* Ag (Fm-3m): LDA mean atomic volume 16.3 Å3/atom [measured: volume 17.06 Å³/atom (diffraction)]
* Mn3Pt (P-4m2): PBEsol mean atomic volume 12.6 Å3/atom [measured: Mn3Pt (Pm-3m): volume 14.08 Å³/atom (diffraction)]
* Pd7Cd (Fm-3m, #225): PBEsol mean atomic volume 15.0 Å3/atom
* Pt4NiGa (Cmmm, #65), ferromagnetic (001) planes stacked antiferromagnetically: PBEsol mean atomic volume 14.0 Å3/atom
* MgHf2N (R-3m), started as R-3m: MACE-MPA-0 (machine-learned potential) mean atomic volume 17.2 Å3/atom
* NaAgI6 (P-1, #2): PBEsol mean atomic volume 41.0 Å3/atom
* Fe2Pd7 (P-31m, #162): MACE-MPA-0 (machine-learned potential) mean atomic volume 14.9 Å3/atom
* Tl4MoS4 (P-43m, #215): LDA mean atomic volume 25.2 Å3/atom